Calculated properties

With GGA-PBE, we obtain for VCoSi in F-43m an enthalpy of formation of -0.6 eV per atom.
Calculations on SnO2 in C2221 with GGA-PBEsol (remark: without LO-TO splitting) yield a highest phonon wavenumber at q = 0 (without LO–TO splitting) of 911 cm-1. In the lab, SnO2 (rutile, P42/mnm) shows a highest zone-centre phonon of 782 cm⁻¹ (single crystal, B2g).
Calculations on Hf3Ti5N8 in P2/m with GGA-PBEsol yield a D(E) averaged from about 0.4 eV below to about 0.4 eV above EF of 0.383 states/eV per atom.
With PBE+D3(BJ), we obtain for ordered WS1.5Te0.5 in Imm2 (biaxially strained by +1.6% in the (010) plane) a lattice parameter a of 3.286 Å, a lattice constant b of 25.67 Å, a lattice constant c of 5.648 Å, a crystallographic density Dx of 8.244 g/cm^3, an average nearest-neighbor distance ⟨dNN⟩ of 2.468 Å and a minimum distance from S to its nearest neighbors of 2.402 Å.
Calculations on Rb3MnGe2O7 in C2/c with PBE+U yield a maximum spin magnetic moment on a single atom of 3.810 Bohr magnetons.
Calculations on ordered ZnS0.6Se0.4 in R3m (pressurized to 1 GPa) with PBEsol+D3(BJ) yield a hole effective mass (harmonic mean over directions) of 0.358 mₑ.
With GGA-PBEsol, we obtain for K4ZnP2 in R-3m (biaxially strained by +0.5% in the (0001) plane) (remark: doubtful) an average high-frequency dielectric constant of 4.735 and a directionally averaged long-wavelength refractive index of 2.176.
With GGA-PBE, we obtain for cubic SrSnO3 in Pm-3m a V/N of 14 Å3/atom. In experiments on SrSnO3 (Pnma), the volume is 13.07 Å³/atom (diffraction).
Calculations on CdCoMnO4 in Pmmn with PBE+U yield a lattice parameter a of 5.923 Å, a lattice constant b of 10.95 Å and a lattice constant c of 5.196 Å.
Calculations on Ni2Cu5 in C2/m (+3.6% biaxial strain in the (001) plane) with CHGNet 0.3.0 (machine-learned potential) yield a V/N of 12 Å3/atom.
With HSE, we obtain for alpha-Si3N4 (biaxially strained by -3% in the (0001) plane) a calculated band gap of 6.6 eV. In the lab, unstrained Si3N4 (P31c) shows an optical gap of 5.6 eV (powder, diffuse reflectance edge).
With GGA-PBE, we obtain for LaBiAl2O6 in I-42m an enthalpy of formation of -2.6 eV per atom.
With GFN1-xTB (tight binding), we obtain for GaAl2PAs2 in Cm (-2.25% biaxial strain in the (001) plane, other dimensions held) an elastic strain energy of 11.36 meV per atom and a mean biaxial stress (tension positive) of -3.876 GPa.
Calculations on Zr3Si3N8 in R3 with r²SCAN yield a hole effective mass (harmonic mean over directions) of 1.817 mₑ.
With PET-OMat-S (machine-learned potential), we obtain for GaN in Fm-3m (at the lattice parameters of AlN) a Voigt–Reuss–Hill shear modulus of 195.7 GPa, an E_VRH of 496.8 GPa, an elastic stiffness coefficient c11 of 604.1 GPa, an elastic stiffness coefficient c12 of 235.6 GPa, an elastic stiffness coefficient c44 of 203.8 GPa and a Poisson's ratio νH in the Hill approximation of 0.269. In experiments on unstrained GaN (P63mc), the shear modulus is 120 GPa (isotropic average), the Young's modulus is 290 GPa and the Poisson's ratio is 0.183 (298 K).
With DFT-LDA, we obtain for B2 ZnTi in Pm-3m a V/N of 14 Å3/atom.
Calculations on Ru5Ir in P-6m2 (+0.8% uniaxial strain along [1-100]) with GGA-PBEsol yield an elastic strain energy of 1.217 meV per atom and a longitudinal stress in uniaxial tension (+) or compression (−) of 4.251 GPa.
With PBE+D3(BJ), we obtain for AgZn in Pm-3m (at the lattice parameters of AgCd) a D(E) averaged from about 0.2 eV below to about 0.2 eV above EF of 0.271 states/eV per atom and an average Fermi velocity of 13.80 10⁵ m/s.
With PBE+D3, we obtain for LiCaGaAs2 in P3m1 (-3.6% biaxial strain in the (0001) plane) a wavenumber of the lowest-lying optical phonon at the Brillouin zone centre (negative if imaginary) of 85.06 cm-1.
With MACE-MPA-0 (machine-learned potential), we obtain for AgGaSn in I4mm (biaxially strained by -1% in the (001) plane) an elastic strain energy of 0.589 meV per atom and a mean biaxial stress (tension positive) of -0.435 GPa.
With GGA-PBE, we obtain for Ba2SrSn3O9 in P-3m1 (at the lattice parameters of Ba2SrTi3O9) an average nearest-neighbor distance ⟨dNN⟩ of 2.163 Å and a Sn-site bond length averaged over the 6 nearest neighbours of 2.002 Å.
With GGA-PBEsol, we obtain for W2Rh2C in R-3m a D(E) averaged from about 0.2 eV below to about 0.2 eV above EF of 0.782 states/eV per atom.
With GGA-PBEsol, we obtain for In2GaP3 in I-4m2 (on the lattice of In2GaAs3) a Poisson's ratio νH in the Hill approximation of 0.173, a longitudinal wave velocity of the polycrystalline aggregate of 4.561 km/s, a transverse elastic wave velocity in the polycrystal of 2.868 km/s and a Debye temperature from elastic wave velocities of 315.9 K.
Calculations on ordered Ga0.5Al1.5O3 in R-3 (biaxially strained by +1% in the (0001) plane) with GGA-PBE yield a lattice parameter a of 4.977 Å, a lattice constant c of 13.62 Å, a crystallographic density Dx of 4.203 g/cm^3, an average nearest-neighbor distance ⟨dNN⟩ of 1.892 Å, a minimum distance from Al to its nearest neighbors of 1.868 Å and a first-shell Al bond distance (max.) of 2.037 Å.